Calculated properties

Compound	Symmetry	Case	Theory	Remark	Result	expt.
monoclinic MgCa3B8O16	#7	-	r2SCAN meta-GGA	-	density 2.88 g/cm³; energy above competing phases 19 meV/atom; cohesive energy 6.52 eV/atom	-
rhombohedral hexafluoroethane	#148	-	r²SCAN+rVV10	-	net magnetic moment 0.0 μB/atom	-
hexagonal HgB4N4	#187	-	r²SCAN, from the optical spectrum	-	plasma energy of the free electrons 3.39 eV	-
C14 MoBe2	P63/mmc	-	DFT (PBEsol)	-	logarithmic mean energy of the phonons that couple 37.9 meV; London penetration depth without defects 59 nm; coherence length without defects 1318 nm; product of λ and the phonons' mean square energy 816 meV²	-
trigonal Ti3MnCl8	#164	-	r²SCAN+U+rVV10	-	largest atomic moment 4.50 μB; magnetisation 0.08 T; lead of parallel spins over the best other order -14 meV per magnetic atom	-
orthorhombic ZnBaBr4	#52	-	r2SCAN meta-GGA	-	net magnetic moment 0.0 μB/atom	-
rhombohedral Ga3AsS3	#160	-	DD-RSH-CAM with spin-orbit coupling	-	calculated excess of the least direct gap over the band gap by DD-RSH-CAM 0.02 eV	-
rhombohedral AlCoFe4Si4	#160	-	DFT (PBEsol)	the magnetic order is undecided	net magnetic moment 0.0 μB/atom	-
tetragonal Al4GeAs2Se	#111	-	r2SCAN meta-GGA	-	calculated band gap 1.0 eV	-
trigonal HfMgTeO6	#149	-	HSE06 hybrid DFT	-	formation energy -2.3 eV/atom	-
double perovskite MnNiTl2O6(11-2)	-	-	r2SCAN meta-GGA	-	ionization energy 5.8 eV	-
Ca3Y3Bi2Se4	P-3m1	(01-14) surface	r²SCAN+rVV10	-	surface energy 0.6 J/m2	-
triclinic GeTe2S8O18F6	#2	-	G0W0@r²SCAN	-	calculated excess of the least direct gap over the band gap by G0W0, before the exciton 0.00 eV	-
Ti4SiC3	P63/mmc	-	DFT (PBEsol)	-	density 4.70 g/cm³; states at Fermi level 0.34 per eV per atom	density = 4.59 g/cm³ (theoretical density from lattice parameters)
orthorhombic Co3Mn	#65	-	phonons alone in PBEsol, with the spins held in order, at 300 K	-	phonon-limited mean free path of electrons at 300 K 11.1 nm; phonon-limited resistivity at 300 K 19.18 μΩ cm	-
monoclinic HfSe2S	#11	carriers: both	HSE06 hybrid DFT	-	least vertical distance from the holes' band to the next, near its edge, in HSE06 0.04 eV; contrast between the electrons' and the holes' directions in HSE06 54.9; mean mass of the heavier carrier in HSE06 1.29 mₑ	-
WSb2O6	Pmn21	-	HSE06 hybrid DFT	-	calculated band gap 3.0 eV	WSb2O6 (P-1): band gap = 2.42 eV (nanostructure, UV-vis absorption edge of a suspension)
ErPt2	Fd-3m	-	r2SCAN meta-GGA	-	volume 18 Å³/atom	volume = 18.11 Å³/atom (diffraction)
Al2SiO5	I41/amd	temperature: 600, mass of: Al, mass: 52.0	Boltzmann equation in r²SCAN, with Al's mass set to 52	-	share of the lattice thermal conductivity that is tunnelling between modes at 600 K by the Boltzmann equation in r2SCAN, with one element's mass changed 14.92 %; share of the heat-carrying phonons' scattering that is by four-phonon collisions at 600 K by the Boltzmann equation in r2SCAN, with one element's mass changed 12.4 %; free path beyond which half of the heat is carried at 600 K by the Boltzmann equation in r2SCAN, with one element's mass changed 9.8 nm; lattice thermal conductivity along a at 600 K by the Boltzmann equation in r2SCAN, with one element's mass changed 8.66 W/(m K); lattice thermal conductivity along b at 600 K by the Boltzmann equation in r2SCAN, with one element's mass changed 8.66 W/(m K); lattice thermal conductivity along c at 600 K by the Boltzmann equation in r2SCAN, with one element's mass changed 3.72 W/(m K)	-
Rh3AlBi2	P-62m	(11-21) surface	r2SCAN meta-GGA	-	surface energy 0.7 J/m2	-
Tl5SrTiNbSe8	Pc	(010) surface	r²SCAN+rVV10	-	surface energy 0.3 J/m2	-
Zn2GeAs2I2	P-4m2	-	r²SCAN+rVV10	-	volume 28 Å³/atom	-
2H-molybdenum diselenide	-	temperature: 300	r²SCAN+D4	-	lattice thermal conductivity along c at 300 K by the Boltzmann equation in r2SCAN 2.37 W/(m K); rise in the lattice thermal conductivity in r2SCAN with dispersion forces at 300 K with one isotope of each element 7.8 %	thermal conductivity = 2.5 W/(m K) (along c, 295 K, time-domain thermoreflectance)
orthorhombic InZn2PSe2	#44	temperature: 300	r²SCAN+rVV10	-	lattice thermal conductivity along c at 300 K by the Boltzmann equation in r2SCAN 8.33 W/(m K)	-
orthorhombic Al4Ni	#74	-	r2SCAN meta-GGA	-	volume 15 Å³/atom	-
CrRuB4	Pmma	-	SCAN	-	density 6.53 g/cm³; states at Fermi level 0.20 per eV per atom	-
tetragonal PbCs2Ge	#112	temperature: 300	r2SCAN meta-GGA	-	lattice thermal conductivity in its best direction at 300 K by the Boltzmann equation in r2SCAN 0.21 W/(m K); mean lattice thermal conductivity with one isotope of each element at 300 K by the Boltzmann equation in r2SCAN 0.19 W/(m K); share of the heat-carrying phonons' scattering that is by four-phonon collisions at 300 K by the Boltzmann equation in r2SCAN 8.0 %; free path beyond which half of the heat is carried at 300 K by the Boltzmann equation in r2SCAN 19.5 nm; lattice thermal conductivity along a at 300 K by the Boltzmann equation in r2SCAN 0.19 W/(m K); lattice thermal conductivity along b at 300 K by the Boltzmann equation in r2SCAN 0.19 W/(m K)	-
orthorhombic SbOCl2	#70	-	HSE06+D3	-	formation energy -0.9 eV/atom	-
orthorhombic Sn5Ba9Br16	#31	-	r2SCAN meta-GGA	-	volume 34 Å³/atom	-
rhombohedral TiHfMg2N4	#166	-	DFT (PBEsol)	-	bulk modulus 200 GPa	-
rhombohedral InScO3	#148	-	r2SCAN meta-GGA	-	density 5.65 g/cm³; energy above competing phases 37 meV/atom; cohesive energy 5.81 eV/atom	-
monoclinic Cs3AsS3	#14	temperature: 300	Boltzmann equation in PET-MAD, on a structure that the potential relaxed and DFT didn't	-	mean width of the phonons, as a share of their frequency, at 300 K by the Boltzmann equation in a learned potential 13.13 %	-